C8H12Br2Se (C2/c): theory against experiment

Volume
- calculated, r2SCAN+rVV10: 10.43 Å³/atom
- expt.: 10.73 Å³/atom (100 K, diffraction)